Calculated properties

We ran r²SCAN+rVV10 on trigonal ordered CaMg₂As₁.₅P₀.₅ (space group P3m1) and found that its magnetic moment is 0.0 μB/atom.

We ran r²SCAN+U+rVV10 on cubic CoO (space group Fm3̄m) and found that its magnetisation is 0.00 T and its lead of parallel spins over the best other order is -71 meV per magnetic atom.

When tetragonal Rh₂As (space group P4/nmm) is calculated with r²SCAN, the calculated band gap is 0.0 eV.

When cubic double perovskite Ba₂ScTaO₆ is calculated with r²SCAN, the energy given off on taking up CO2 is 1.31 eV per molecule and the mass that the first step takes up as CO2 is 11.1 %.

We ran r²SCAN+U+rVV10 on Cs2CoMoCl6 (space group P2/c) and found that its density is 3.76 g/cm³ and its energy above competing phases is 86 meV/atom.

When orthorhombic PaOs₂B₂ (space group Fddd) is calculated with PBEsol, the volume is 14 Å³/atom.

When orthorhombic Sr₂H₃(NH₂) (space group Imm2) is calculated with r²SCAN, the magnetic moment is 0.0 μB/atom.

When a (001)-oriented tetragonal NaAlSi surface (space group P4/nmm) is calculated with PBE, the work function is 2.2 eV.

We ran PBE on full-Heusler Fe₂NbAl and found that its formation energy is -0.4 eV/atom.

We ran HSE06 on tetragonal LaInTe₂ (space group I4₁md) and found that its calculated least direct gap is 0.73 eV, its density is 6.77 g/cm³ and its energy above competing phases is -13 meV/atom.

We ran r²SCAN+D4 on triclinic (HS₂O₇)(N₂S₃) (space group P1̄) and found that its volume is 14 Å³/atom.

We ran r²SCAN on SrLaFeTcO6 (space group P21) and found that its density is 6.42 g/cm³ and its cohesive energy is 5.97 eV/atom.

We ran r²SCAN on tetragonal Cr₂SiO₅ (space group I4₁/amd) and found that its magnetic moment is 0.0 μB/atom.

When 1T-TiTe₂ (space group P3̄m1) is calculated with r²SCAN+rVV10, the density is 6.14 g/cm³, the energy above competing phases is -34 meV/atom, the cohesive energy is 4.14 eV/atom and the states at Fermi level is 0.42 per eV per atom. Measurements on TiTe2 (P-3m1) find a density of 6.28 g/cm³ and a cohesive energy of 3.84 eV per atom (heats of formation).

When elpasolite Cs₂NaBiF₆ is calculated with r²SCAN+rVV10, the density is 5.43 g/cm³, the energy above competing phases is -19 meV/atom and the cohesive energy is 3.97 eV/atom.

When NaCdPb2 (space group P4/mmm) is calculated with r²SCAN, the volume is 27 Å³/atom.

We ran r²SCAN+rVV10 on K2NiF4-type Sr₂CrO₄ and found that its volume is 13 Å³/atom. Experiment gives Sr2CrO4 (Pna21) a volume of 14.80 Å³/atom (diffraction).

When tetragonal Li₂CrTi₂OF₁₄ (space group I4₁/a) is calculated with r²SCAN+rVV10, the bulk modulus is 25 GPa.

When monoclinic MgTiO₂ (space group Cm) is calculated with r²SCANh, the volume is 10 Å³/atom.

We ran PET-MAD, harmonic (on a structure that the potential relaxed and DFT didn't) on Ra2BiO4 (space group I4/mmm) and found that its lowest optical phonon at Γ (negative if imaginary) by a learned potential is -44 cm⁻¹, its highest phonon at Γ without the LO shift by a learned potential is 450 cm⁻¹, its lowest phonon among the waves that double the cell (negative if imaginary) by a learned potential is -107 cm⁻¹, its most imaginary phonon (negative, or 0 if there is none) by a learned potential is -107 cm⁻¹ and its top of the phonon spectrum by a learned potential is 529 cm⁻¹.

When cubic perovskite SrCrO₃ (space group Pm3̄m) is calculated with r²SCAN+U, the formation energy is -2.6 eV/atom.

When tetragonal Li₂ZnSiO₄ (space group I4̄) is calculated with HSE06, the calculated least direct gap is 6.24 eV.

When tetragonal KCuSe (space group P4/nmm) is calculated with r²SCAN, the volume is 23 Å³/atom. In experiments on KCuSe (P63/mmc), the volume is 24.06 Å³/atom (diffraction).

When monoclinic ordered Zr₂.₅Ti₀.₅O (space group C2) is calculated with r²SCAN, the density is 6.44 g/cm³, the energy above competing phases is 40 meV/atom, the cohesive energy is 6.34 eV/atom and the states at Fermi level is 0.37 per eV per atom.

When hexagonal Ni₆Si₂As (space group P6̄2m) is calculated with r²SCAN, the shear modulus is 64 GPa and the Young's modulus is 174 GPa.

When tetragonal CuS₂ (space group P4₂/mnm) is calculated with r²SCAN, the calculated band gap is 0.2 eV. In the lab, CuS2 (Pa-3) shows a band gap of 0 eV (a metal, no gap).

When beta-MnS (space group F4̄3m) (element: Mn) is calculated with PBEsol+U+V (U and V by linear response), the largest moment of an atom by PBEsol+U+V is 4.29 μB.

We ran r²SCAN on NaGaH2 (space group Pnma) and found that its formation energy is -0.2 eV/atom.

We ran r²SCAN on rhombohedral CoNiBe₂ (space group R3̄m) and found that its formation energy is -0.4 eV/atom.

We ran r²SCAN+rVV10 on rhombohedral ordered BiGa₀.₅Al₀.₅O₃ (space group R3) and found that its formation energy is -2.0 eV/atom.

When orthorhombic K₂Cu₂TiSe₄ (space group P222) (gap: HSE06, wavelength: 589, thickness: 500) is calculated with r²SCAN with independent particles and HSE06's gap, where absorption reaches 1 per μm (remark: by direct transitions alone, 0.48 eV above the indirect gap), the photon energy at which absorption reaches 1 per μm is 2.23 eV.

We ran r²SCAN+rVV10 on rock-salt CaS and found that its calculated least direct gap is 3.58 eV. Experimentally, it has a smallest direct gap of 5.34 eV (NaCl type, single crystal, 2 K, direct gap at X point).